Task: estimate the PBEsol result for alpha-NiS.
Answer: lowest zone-centre optic mode frequency (negative when imaginary) 94.18 cm^-1

Task: estimate the MACE-MPA-0+D3(BJ) (machine-learned potential) result for tetragonal hafnium zirconium oxide HfZr₂O₆ in No. 139.
Answer: enthalpy of formation -3.60 eV/atom

Q: What does LDA give for tetragonal SnSiC₂ in No. 115 (+0.5% biaxial strain in the (100) plane)?
A: The ΔE vs. the undeformed cell is 0.805 meV atom⁻¹ and the average of the two in-plane principal stresses (tension taken as positive) is 2.151 GPa.

Task: estimate the PET-OMat-S (machine-learned potential) result for hexagonal Ti₇Nb₂ intermetallic in No. 187.
Answer: lowest zone-centre optic mode frequency (negative when imaginary) -88.95 cm^-1

Experiment gives InP (F-43m) a highest zone-centre phonon of 308.2 cm⁻¹ (zincblende, 4.2 K, quoted from earlier work).
Task: estimate the Vashishta (force field) result for zinc-blende InP in No. 216 (remark: without LO-TO splitting).
Answer: highest Γ-point phonon frequency 320 cm^-1

Q: What does LDA give for monoclinic tin silicide Sn₅Si₇ in No. 8 (+2% biaxial strain in the (001) plane)?
A: The near-Fermi-level density of states (DOS, window half-width ≈ 0.4 eV) is 0.095 states/eV per atom.

Q: What does PET-MAD-S 1.6 (machine-learned potential) give for tetragonal Pb₂Ge₂Se₂TeS in No. 123 (remark: without LO-TO splitting)?
A: The highest Γ-point phonon frequency is 174 cm^-1.

Task: estimate the LDA result for Zn2SSe in P3m1.
Answer: calculated Eg 1.40 eV

Q: What does GW (G₀W₀@PBE) give for Si3Ge2Sn in P3m1 (+0.5% biaxial strain in the (0001) plane)?
A: The calculated direct gap Eg,dir is 0.566 eV.

Q: What does MACE-MPA-0 (machine-learned potential) give for rhombohedral strontium scandium zirconium oxide SrSc₂ZrO₆ in No. 155?
A: The volume is 13.0 Å³/atom.

Experimentally, unstrained TiO2 (anatase, I41/amd) has a smallest direct gap of 3.5 eV.
Q: What does HSE06 give for trigonal titanium oxide TiO₂ in No. 152 (on the lattice of SnO2)?
A: The calculated direct gap Eg,dir is 5.312 eV.

Task: estimate the PBEsol result for Ti in P6/mmm (at 4 GPa).
Answer: lowest zone-centre optic mode frequency (negative when imaginary) 139.5 cm^-1

Task: estimate the PBEsol result for monoclinic gallium indium oxide GaInO₃ in No. 12 (at 6 GPa).
Answer: a 11.06 angstrom, lattice parameter b 3.111 angstrom, unit-cell edge length c 6.650 angstrom, ρ_calc 6.928 g/cc, average nearest-neighbor distance 1.955 angstrom and shortest In–X distance (X in the first shell) 2.048 angstrom

Q: What does LDA give for trigonal WNbSe₃Te in No. 156 (+2% biaxial strain in the (0001) plane)?
A: The calculated Eg is 0.00 eV.

Task: estimate the MACE-MPA-0+D3(BJ) (machine-learned potential) result for 2H-WSe₂ (-3.6% uniaxial strain along [0001], other dimensions held).
Answer: lowest zone-centre optic mode frequency (negative when imaginary) 18.68 cm^-1

Q: What does LAK give for In2TeN in R-3m (remark: doubtful: it includes the strain energy of another functional's geometry)?
A: The enthalpy of formation is 0.26 eV/atom.

Q: What does PBEsol give for tetragonal TiTaMoCo₉ intermetallic in No. 99?
A: The volume is 11.2 Å³/atom.

Task: estimate the PBE result for rhombohedral WMo₄ intermetallic in No. 166.
Answer: volume 16.4 Å³/atom

As measured, unstrained BN (F-43m) has a volume of 5.91 Å³/atom (diffraction).
Task: estimate the LDA result for orthorhombic BN in No. 42 (-2.4% uniaxial strain along [100]).
Answer: volume 8.7 Å³/atom

Task: estimate the PBEsol+SOC result for a sheet of ScSbS3.
Answer: calculated Eg 1.23 eV

Task: estimate the LDA result for a sheet of molybdenum tungsten telluride MoWTe₄ (+1.5% biaxial strain in its plane).
Answer: lowest zone-centre optic mode frequency (negative when imaginary) 71.98 cm^-1

Task: estimate the PET-OMat-S (machine-learned potential) result for tetragonal niobium chromium nitride Nb₄CrN₅ in No. 139 (remark: not the ground state).
Answer: bulk elastic modulus 277 GPa

Task: estimate the PET-OMat-S (machine-learned potential) result for tetragonal ScGaB₂N₄ in No. 111.
Answer: volume 9.2 Å³/atom

Task: estimate the PBE+D3 result for monoclinic Rb₄Si₂GeCS₂ in No. 8 (+0.8% uniaxial strain along [100]) (remark: doubtful).
Answer: directionally averaged hole effective mass (harmonic mean) 1.880 m_e